DFT results

Crystal; Symmetry; System; Functional; Volume [Å³/atom]; lab value
F₂H₂LiLu; R3m; external pressure of 8 GPa; CHGNet 0.3.0 (machine-learned potential); 10; -
AgCdCu; Imma; -; MACE-MPA-0 (machine-learned potential); 18; -
InTe (indium(II) telluride); I4/mcm; (001)-plane biaxial strain: +1%; SevenNet-l3i5 (machine-learned potential); 34; unstrained InTe (Fm-3m): volume = 29.22 Å³/atom (diffraction)
B₅CGd; P4mm; -; MACE-MPA-0 (machine-learned potential); 10; -
Hg₂SeTe; P3m1; -; Stillinger-Weber (force field); 31; -
C₂PbSi; P3m1; -; DFT (LDA); 13; -
BaMo₂O₆Sr; P4/mmm; (001)-plane biaxial strain: -2.4%; PET-OMat-S (machine-learned potential); 14; -
SiGe; Pmma; -2.4% biaxial strain in the (100) plane; DFT-PBE; 21; -
SSeSn₄Te₂; C2/m; -; DFT (LDA); 27; -
LuAl3O6; R3; +1.5% biaxial strain in the (11-20) plane; SevenNet-l3i5 (machine-learned potential); 10; -
AlInN₃Sc; C2/m; -; PET-OMat-S (machine-learned potential); 11; -
HSeY; P6̄m2; -; PET-OMAD-S+D3(BJ) (machine-learned potential); 15; -
Ba6TiSiO10; I-42m; -; DFT-PBEsol; 17; -
AsCa₄Sn; I4mm; -; MACE-MPA-0 (machine-learned potential); 30; -
CdSnSb2; I-42d; +0.75% biaxial strain in the (001) plane; DFT-PBEsol; 34; -
CMn₃Sn; Pm3̄m; (111)-plane biaxial strain: -1.2%; MACE-MPA-0 (machine-learned potential); 12; -
Al₁₂Pd₁₂PtV; R3̄; -; DFT-PBE; 15; -
AlN (aluminium nitride); -; uniaxial [0001] strain of -1%; DFT-PBEsol; 10; unstrained AlN (P63mc): volume = 10.43 Å³/atom (diffraction)
NaMgP; P63mc; -; DFT-PBEsol; 25; -
AsFTa; P3m1; -; rev-vdW-DF2; 17; -
MoSi2-type AlAu₂; -; -; DFT-PBEsol; 16; -
NbOTe; Cmmm; -; SevenNet-0 (machine-learned potential); 19; -
ZrS₂ (zirconium disulphide); P3̄m1; (0001)-plane biaxial strain: -0.5%; PET-OMat-S+D3(BJ) (machine-learned potential); 22; -
VSnS4; P3m1; -; PBE+D3(BJ); 20; -